DFT results

We ran CHGNet 0.3.0 (machine-learned potential) on CsCrCl$_3$ [P6$_3$/mmc] and found that its volume is 29.1 Å3/atom. In experiments on CsCrCl3 (P63mc), the volume is 28.38 Å³/atom (diffraction). When ordered Sn$_{0.5}$Ge$_{0.5}$ [P6$_3$/mmc] is calculated with GFN1-xTB (tight binding) (remark: doubtful: it relaxed to a cell whose proportions differ from the given one's by over 8%), the volume is 21.3 Å3/atom. We ran GFN1-xTB (tight binding) on SiGe [P-6m2] (-0.5% biaxial strain in the (10-10) plane) and found that its volume is 23.0 Å3/atom. We ran PW91 on Sc$_2$InAl$_2$N$_5$ [Imm2] (Imm2 chemical order, 37% hetero-pairs) and found that its volume is 10.7 Å3/atom. When SrInAlO$_4$ [R3m] is calculated with MACE-MPA-0 (machine-learned potential), the volume is 13.9 Å3/atom. When ZrNb2TiSi4 [Pmm2] is calculated with PET-OMat-S (machine-learned potential) (remark: doubtful: this method may have relaxed the cell to another structure than the given one), the volume is 16.4 Å3/atom. We ran PBEsol on ordered TiSi$_{0.5}$Ge$_{0.5}$ [Pmmm] (+0.75% isotropic strain within the (001) plane) and found that its volume is 15.0 Å3/atom. We ran PBEsol on hexagonal InGaO$_3$ [P6$_3$/mmc] (+2% isotropic strain within the (0001) plane) and found that its volume is 11.8 Å3/atom. In the lab, unstrained InGaO3 (P63/mmc) shows a volume of 11.42 Å³/atom (diffraction). We ran PBEsol on Ba$_2$ZnN$_2$ [I4/mmm] and found that its volume is 21.8 Å3/atom. Measurements on it find a volume of 22.51 Å³/atom (diffraction). When Fe$_2$CoNi [Amm2] is calculated with r²SCAN (remark: doubtful: it relaxed to a cell whose proportions differ from the given one's by over 8%), the volume is 11.4 Å3/atom. When LaYLu$_2$O$_6$ [P4/mmm] (1.5 GPa) is calculated with PET-OMat-S (machine-learned potential), the volume is 14.7 Å3/atom. We ran PW91 on WN$_2$ [P6$_3$/mmc] and found that its volume is 9.6 Å3/atom. In experiments on WN2 (R-3m), the volume is 13.18 Å³/atom (diffraction). We ran PBEsol on Si$_4$C$_3$Ge [Cm] (-4.5% [100] uniaxial strain) and found that its volume is 12.3 Å3/atom. We ran PBEsol on LuDyFe$_4$ [F-43m] and found that its volume is 14.5 Å3/atom. When Pd$_4$Se [P-42$_1$c] is calculated with r²SCAN, the volume is 15.9 Å3/atom. When ordered Sn$_{0.4}$Si$_{0.6}$ [Imm2] (+0.5% isotropic strain within the (100) plane) is calculated with MACE-MPA-0 (machine-learned potential), the volume is 26.0 Å3/atom. When GeGaSbS4 [I-4m2] is calculated with PBE, the volume is 21.7 Å3/atom. We ran PET-OMAD-S (machine-learned potential) on CuIn$_5$Se$_8$ [P-42m] and found that its volume is 27.2 Å3/atom. We ran PBEsol on PbSiF$_6$ [R-3] (-1% isotropic strain within the (10-10) plane) and found that its volume is 13.1 Å3/atom. We ran PBE on ordered Sn$_{0.5}$Si$_{0.5}$O$_2$ [P2] (-0.75% [010] uniaxial strain) and found that its volume is 15.4 Å3/atom. When Fe$_3$Co$_2$Mn [P4/mmm] (-1% isotropic strain within the (001) plane) is calculated with MEAM (force field), the volume is 11.7 Å3/atom. We ran SevenNet-0 (machine-learned potential) on goethite (HFeO2) [Pnma] and found that its volume is 8.9 Å3/atom. When HFeO2 (Pnma) is measured, the volume is 8.55 Å³/atom (298 K, diffraction). We ran LDA on rhombohedral BaTiO$_3$ [R3m] (+2.4% isotropic strain within the (0001) plane) and found that its volume is 12.9 Å3/atom. When unstrained BaTiO3 (R3m) is measured, the volume is 12.84 Å³/atom (diffraction). We ran r²SCAN on Al$_3$NPAs [P3m1] and found that its volume is 17.6 Å3/atom. When NbCrCN [P3m1] is calculated with PBE, the volume is 9.8 Å3/atom. We ran MACE-MPA-0+D3(BJ) (machine-learned potential) on InB$_2$P$_3$ [R3] (+2% isotropic strain within the (11-20) plane) and found that its volume is 15.8 Å3/atom. We ran PET-OMAD-S (machine-learned potential) on ScAl3N4 [P-43m] and found that its volume is 11.4 Å3/atom. We ran MACE-MPA-0 (machine-learned potential) on rhombohedral Sb (1.5 GPa) (remark: doubtful: it relaxed to a cell whose proportions differ from the given one's by over 8%) and found that its volume is 31.1 Å3/atom. In experiments on Sb (R-3m) at ambient pressure, the volume is 29.96 Å³/atom (4 K, diffraction). We ran LDA on hexagonal Ge$_2$Sb$_2$Te$_5$ (-2.4% isotropic strain within the (0001) plane) and found that its volume is 28.1 Å3/atom. When NbW$_3$C$_2$N$_2$ [Pmm2] (+1% isotropic strain within the (001) plane) is calculated with PET-OMat-S (machine-learned potential), the volume is 10.8 Å3/atom. We ran LDA on Pb$_2$ZrTiO$_6$ [R3m] (+0.8% isotropic strain within the (0001) plane) and found that its volume is 13.1 Å3/atom. When β-GeBr$_4$ (2 GPa) is calculated with r2SCAN+D3(BJ), the volume is 29.3 Å3/atom. In the lab, GeBr4 (P21/c) at ambient pressure shows a volume of 34.68 Å³/atom (93 K, diffraction).